formula	symmetry	system	method	result	measured
platinum(II) sulfide	#84	-1.5% [110] uniaxial strain	DFT-PBEsol	volume 16.7 Å³ per atom	unstrained PtS (P42/mmc): volume 18.36 Å³/atom (diffraction)
Nb-V-Al compound Nb$_{2}$VAl$_{3}$	#12	-	DFT (r2SCAN)	energy of formation -0.33 eV per atom	-
LaPtBN	#129	-	DFT (r2SCAN)	volume 14.5 Å³ per atom	-
chalcopyrite-ordered InGaAs$_{2}$	-	-	DFT (r2SCAN)	lowest optical phonon at the zone centre (negative if imaginary) 63.63 cm⁻¹; mean lattice thermal conductivity at 300 K 16.68 W/(m K); lattice thermal conductivity across the c axis at 300 K 16.96 W/(m K); lattice thermal conductivity along the c axis at 300 K 16.12 W/(m K); mean lattice thermal conductivity at 300 K with a single isotope of each element 16.75 W/(m K)	In0.5Ga0.5As (alloy, F-43m): thermal conductivity 0.05 W/(cm K) (polycrystal, lattice part, minimum of the alloy series)